First-principles data

formula & space group & system & observed & functional & remark & result \\
\hline
ordered GaP$_{0.5}$As$_{0.5}$(0 1 0) & P2$_{1}$/m & slab thickness = 5.9 Å & - & DFT-PBEsol & - & surface energy 0.87 J/m² \\
InZn$_{4}$Ni$_{5}$ & P4/mmm & - & - & BEEF-vdW & - & density of states within about 0.4 eV of the Fermi level 0.474 states/eV per atom \\
RuFe2Al3 & P4/mmm & - & - & DFT-HSE06 & - & magnetic moment 0.77 μB per atom \\
SnAgAu$_{6}$ & P-6m2 & neutral interstitial Ag, 24-atom host supercell & - & DFT-HSE06 & - & density of states within about 0.4 eV of the Fermi level 0.223 states/eV per atom \\
Li$_{3}$Pt$_{3}$Ca$_{2}$Sr$_{4}$ & P1 & - & - & DFT-r2SCAN & - & density 4.608 g/cm³; mean distance to the nearest neighbour 2.824 Å; lattice constant a 7.513 Å; lattice constant b 7.528 Å; lattice constant c 8.008 Å; mean distance from Sr to its 6 nearest neighbours 3.208 Å \\
Na$_{2}$KP & - & (110) thin film, slab thickness of about 8 Å, indexed in the ordered cell, Na atoms nearest the surface replaced with Li & - & TASK & - & electron affinity 0.79 eV \\
AlPd$_{6}$Mo & P4/mmm & substitutional W impurity at the Mo site, 1 of 4 replaced & - & r²SCAN+rVV10 & - & density of states within about 0.4 eV of the Fermi level 0.496 states/eV per atom; spin polarisation near the Fermi level 36.41 %; net spin moment of the cell 4.471 μB; largest spin moment on one atom 1.224 μB \\
TaCo6Si6 & P6/mmm & (10-11) surface, 10.9 Å film & - & BEEF-vdW & - & work function 5.20 eV \\
SnInY$_{4}$C$_{2}$ & P-6m2 & substitutional Ge impurity at the In site, 1 of 4 replaced & - & vdW-DF2 & doubtful: it includes the strain energy of another functional's geometry & substitution energy -0.30 eV \\
ordered Ga$_{0.6}$Al$_{0.4}$P$_{0.2}$As$_{0.8}$ & Cm & - & - & PET-MAD-S 1.6 (machine-learned potential) & - & bulk modulus 68 GPa \\
BeHgMgS$_{3}$(11-20) & P3m1 & slab thickness = 7.7 Å & - & HSE06@PBE & - & computed smallest direct gap 2.899 eV \\
yttrium sesquioxide & - & (001) thin film, thickness: approx. 13 Å & - & DFT-HSE06 & - & computed band gap 3.46 eV \\
RhCaN & P4/mmm & - & - & PET-MAD-S 1.6 (machine-learned potential) & without LO-TO splitting & highest zone-center phonon 816 cm⁻¹ \\
Zn$_{3}$Zr$_{2}$ & Cmcm & - & - & DFT-HSE06 & - & density of states within about 0.2 eV of the Fermi level 0.633 states/eV per atom \\
Ni$_{8}$W & I4/mmm & - & - & MVS & - & density of states within about 0.2 eV of the Fermi level 1.129 states/eV per atom \\
Pt$_{2}$Ta & Pnma & - & Pt2Ta (Cmcm): volume = 15.90 Å³/atom (diffraction) & r²SCAN+D3(BJ) & - & volume 15.7 Å³ per atom \\
BeCd3HgS5 & P1 & - & - & evGW0@r²SCAN & - & computed band gap 2.30 eV \\
gadolinium diboride & - & (11-20) thin film, t ≈ 8 Å, outermost Gd atoms replaced with Sc & - & HISS & - & work function 3.73 eV \\
Al$_{7}$Cu$_{2}$NiPt$_{2}$ & Cm & neutral Al antisite on the Cu site (next to 5 Al and 3 Ni), 36-atom host supercell & - & optPBE-vdW & doubtful & density of states within about 0.4 eV of the Fermi level 0.430 states/eV per atom \\
PtRh$_{4}$(1 0 0) & I4/m & slab thickness = 9.0 Å & - & DFT-r2SCAN & - & computed band gap 0.00 eV \\
Ga$_{7}$PdY$_{2}$ & P-4m2 & - & - & DFT-PBEsol & - & density of states within about 0.4 eV of the Fermi level 0.315 states/eV per atom \\
Ti8CuNi2Pt & I4/mmm & - & - & BEEF-vdW & - & density of states within about 0.4 eV of the Fermi level 0.871 states/eV per atom; energy of mixing from Ti4NiPt and Ti4CuNi in the P4/mmm structure -4.807 meV/atom \\
WO3 & P-421m & Mg substituting for W, 1 in 8 & - & DFT-r2SCAN & - & lattice constant a 7.606 Å; lattice constant c 3.917 Å; mean distance from the doped site to its 6 nearest neighbours 2.001 Å; change in volume per atom 1.535 % \\
ZnAuLa$_{2}$Si$_{2}$(11-20) & P-6m2 & slab thickness = 6.4 Å & - & DFT-r2SCAN & - & surface energy 1.28 J/m² \\